Simulation summary

Compound  Space group  System  Functional  V/N [Å^3/atom]  experiment
Zr3S4Te2  P-3m1, #164  at a pressure of 6 GPa  LDA  21.0  -
Au2B  Pnnm  -  PBEsol  15.1  -
NiCu2In  P4/mmm, #123  -  r²SCAN  13.3  -
zinc metatitanate (ZnTiO3)  Cmc21, #36  +1.5% [010] uniaxial strain  PBEsol  10.5  -
TiVSi2  Pmc21, #26  -  TPSS  13.7  -
SrSn2As2  C2/m, #12  -  r2SCAN50  27.5  SrSn2As2 (R3m): volume 27.27 Å³/atom (diffraction)
Ti3Zr3Au2  R32, #155  -  r2SCAN+rVV10  18.5  -
GeSi2  Imma, #74  -2% (001) biaxial strain  Tersoff (force field)  20.4  -